CaLaIr7 (space group R-3m) | GGA-PBE | crystal density 15.51 g/cm^3 | E_hull (compound itself excluded from the hull) 51 meV/atom | cohesive energy per atom 6.73 eV atom⁻¹ | D(E_F) 1.13 per eV per atom
CaY2Ni2 (space group P63/mmc, no. 194) | r2SCAN+rVV10 | V/N 26.7 A^3/atom
VMnOs2 (space group Fm-3m, no. 225) | r²SCAN | ΔH_f -0.24 eV atom⁻¹
alpha-MnTe, transition: Néel | r2SCAN linear response, Monte Carlo | Néel temperature from linear-response theory 388 K [measured: Néel temperature = 307 K (NiAs (B8_1) type, from susceptibility maximum, resistivity and specific heat anomalies)]
Ca2NiGe6 (space group C2/m, no. 12) | r²SCAN | crystal density 5.39 g/cm^3 | E_hull (compound itself excluded from the hull) 31 meV/atom | cohesive energy per atom 3.98 eV atom⁻¹ | D(E_F) 0.25 per eV per atom
CoO(OH) (space group R3m, no. 160), without spin polarization | r²SCAN | crystal density 4.97 g/cm^3 | cohesive energy per atom 4.43 eV atom⁻¹ [measured: CoO(OH) (R-3m): density = 4.6 g/cm³]
NbNi2ZnSb2 (space group I-42d, no. 122) | r²SCAN | net magnetization 0.09 Bohr magnetons per atom
Tl3TiOBr5 (space group P1, no. 1) | r2SCAN+rVV10 | net magnetization 0.00 Bohr magnetons per atom
C3H3S2I (space group Cmcm, no. 63) | r2SCAN+D4 | V/N 20.1 A^3/atom
LiCaPtSb (space group F-43m, no. 216) | GGA-PBE | net magnetization 0.00 Bohr magnetons per atom
HfCoAs (space group F-43m) | r²SCAN | crystal density 10.81 g/cm^3 | E_hull (compound itself excluded from the hull) -50 meV/atom | cohesive energy per atom 5.47 eV atom⁻¹
MnF2 (space group P-31m) | r2SCAN+U | V/N 12.9 A^3/atom [measured: MnF2 (P42/mnm): volume = 13.11 Å³/atom (diffraction)]
KNaCrO4 (space group P3m1, no. 156) | r²SCAN | ΔH_f -2.10 eV atom⁻¹
rutile PdO2 | r²SCAN | calculated band gap E_g 0.00 eV
Na7Mn2Cl8F3 (space group Pmm2) | r2SCAN+U | crystal density 2.41 g/cm^3 | E_hull (compound itself excluded from the hull) 38 meV/atom
LaPaN3 (space group C2/m) | HSE06 | calculated band gap E_g 0.72 eV
Cs2Te (space group Pnma, no. 62) | HSE06 | calculated band gap E_g 2.56 eV [measured: band gap = 3.3 eV]
KPrPdO3 (space group C2/m, no. 12), U: 5, valence: 3 | r2SCAN+U, with Pr³⁺ and U = 5 eV | energy position of the topmost occupied 4f state from r²SCAN+U -2.2 eV | r2SCAN+U energy of the lowest unoccupied 4f state 3.7 eV
TiTaO4 (space group Cmmm, no. 65) | HSE06 | E_g (HSE06) 0.00 eV
La(CN2)I (space group P21/m), compare: mixture | PBE against the same mixture | formation energy from competing phases (GGA-PBE) 21 meV/atom
GdO(OH) (space group Pmn21), compare: structure | PBE against the same structure | PBE energy above the lower-lying structure in the trial's report 35 meV/atom
SrCo2Ge2 (space group I4/mmm) | r²SCAN | ΔH_f -0.36 eV atom⁻¹
V9Ir3Si4 (space group Pmm2, no. 25) | r²SCAN | V/N 12.9 A^3/atom
LiCaVO4 (space group Ima2) | a learned potential, which relaxed it where DFT didn't | V (MLIP-relaxed) 12.08 A^3/atom | ML-potential formation energy at its own relaxed geometry -2.810 eV atom⁻¹ | E_hull (ML potential only, no DFT relaxation) 22 meV/atom
GdBrCl (space group P63mc, no. 186) | r2SCAN+rVV10 | crystal density 5.41 g/cm^3 | cohesive energy per atom 4.56 eV atom⁻¹
Bi5Se2S3I5 (space group Cm, no. 8) | r2SCAN+D4 | crystal density 6.29 g/cm^3 | E_hull (compound itself excluded from the hull) 27 meV/atom
Li3Bi (space group R3m, no. 160) | r²SCAN | net magnetization 0.00 Bohr magnetons per atom
NaOsTeO6 (space group P2/c, no. 13) | r2SCAN+rVV10 | ΔH_f -1.29 eV atom⁻¹
La2CrO2I4 (space group P-1) | r2SCAN+U | crystal density 4.59 g/cm^3 | E_hull (compound itself excluded from the hull) 59 meV/atom
ThPa8Co6 (space group R-3, no. 148) | r²SCAN | net magnetization 0.00 Bohr magnetons per atom
Ag2PbO2 (space group C2/c, no. 15) | r2SCAN+rVV10 | crystal density 8.85 g/cm^3 | cohesive energy per atom 3.67 eV atom⁻¹
AgHgF8 (space group C2/m) | GGA-PBE | ΔH_f -0.81 eV atom⁻¹